Simulation summary

rutile osmium(IV) oxide was studied in MACE-MPA-0 (machine-learned potential), where its volume per atom equals 10.9 Å³/atom. As measured, it has a volume of 10.75 Å³/atom (diffraction).

α-elemental iron was studied in DFT-PBE, where its volume per atom equals 11.5 Å³/atom. Experiment gives Fe (Im-3m) a volume of 11.78 Å³/atom (diffraction).

Cd1 Sn2 Te3 [P-3m1] was studied in WC, where its volume per atom equals 30.1 Å³/atom.

Ga2Al3P4As [R3m] was studied in PET-OMat-S (machine-learned potential), where its volume per atom equals 21.4 Å³/atom.

Co1 Ni1 Si2 [P2_1] was studied in PET-OMat-S (machine-learned potential), where its volume per atom equals 11.1 Å³/atom.

Within DFT-r2SCAN, ThCr2Si2-type BaRh2As2 [I4/mmm] is found to have a volume per atom of 21.4 Å³/atom.

C3 Hf4 N1 [Pm-3m] was studied in DFT (LDA), where its volume per atom equals 11.8 Å³/atom.

Within PET-OMAD-S+D3(BJ) (machine-learned potential), Ga1 In1 N2 [P3m1] is found to have a volume per atom of 13.2 Å³/atom.

α-manganese monoarsenide was studied in PET-OMat-S (machine-learned potential), where its volume per atom equals 15.8 Å³/atom. Experimentally, MnAs (Pnma) has a volume of 16.73 Å³/atom (diffraction).

Al5 P3 Sb2 [I-4m2] was studied in PET-OMat-S+D3(BJ) (machine-learned potential), where its volume per atom equals 23.5 Å³/atom.

Within MACE-MPA-0 (machine-learned potential), B1 Ca1 Ge1 P1 [P4/nmm] is found to have a volume per atom of 18.6 Å³/atom.

H1 I1 Na1 Rb1 [P4mm] was studied in AM05, where its volume per atom equals 34.7 Å³/atom.

Within DFT-PBEsol, Ag2 Pd1 Sn1 [P3m1] is found to have a volume per atom of 17.9 Å³/atom.

Co1 Ni4 Si10 [C2/m] was studied in MACE-MPA-0 (machine-learned potential), where its volume per atom equals 13.3 Å³/atom.

chlorargyrite (silver monochloride) was studied in DFT-PBE, where its volume per atom equals 22.0 Å³/atom. When it is measured, the volume is 21.33 Å³/atom (diffraction).

Within DFT-PBEsol, B1 common salt is found to have a volume per atom of 22.1 Å³/atom. When it is measured, the volume is 22.43 Å³/atom (diffraction).

L12 ScIr3 was studied in PET-MAD-S 1.6 (machine-learned potential), where its volume per atom equals 15.1 Å³/atom.

Within DFT-PBE, rock-salt HfC [Fm-3m] is found to have a volume per atom of 12.5 Å³/atom.

Within PET-OMat-S (machine-learned potential), Hf3P2 [Pnma] is found to have a volume per atom of 18.0 Å³/atom. In the lab, Hf3P2 (Pnma) shows a volume of 17.84 Å³/atom (293 K, diffraction).

Within DFT-r2SCAN, Cu2 Li1 Na1 O2 [Immm] is found to have a volume per atom of 13.3 Å³/atom.

BaPbSn2O6 [Fm-3m] was studied in DFT-PBEsol, where its volume per atom equals 13.8 Å³/atom.

Al2 Li1 Rh1 [Fm-3m] was studied in PET-MAD-S 1.6 (machine-learned potential), where its volume per atom equals 13.5 Å³/atom. In experiments on it, the volume is 13.35 Å³/atom (diffraction).

Within r²SCAN+D3(BJ)-ATM, ZrTa3C4 [Pm-3m] is found to have a volume per atom of 11.4 Å³/atom.

Within DFT (LDA), TiSnSi2S8 [P-42m] is found to have a volume per atom of 21.1 Å³/atom.